D019 MoRh3 (P63/mmc): theory against experiment

Lattice constant a. Calculations give 5.461 Å with r2SCAN, 5.498 Å with PBE and 5.43 Å with PBEsol. Measurements give 5.456 Å.

Volume. Calculations give 14 Å³/atom with r2SCAN, 13.55 Å³/atom with LDA, 14.27 Å³/atom with MACE-MPA-0 (machine-learned potential), 13.74 Å³/atom with HSE06, 14.48 Å³/atom with SevenNet-0 (machine-learned potential), 13.79 Å³/atom with PBEsol, 14.29 Å³/atom with PBE, 14.27 Å³/atom with PET-OMat-S (machine-learned potential), 14.47 Å³/atom with CHGNet 0.3.0 (machine-learned potential), 13.6 Å³/atom with HSE12s, 14.01 Å³/atom with TM and 13.77 Å³/atom with PET-OMAD-S (machine-learned potential). In the lab it is 14.02 Å³/atom (diffraction).

Lattice constant c. Calculations give 4.336 Å with r2SCAN, 4.367 Å with PBE and 4.318 Å with PBEsol. In the lab it is 4.35 Å (diffraction).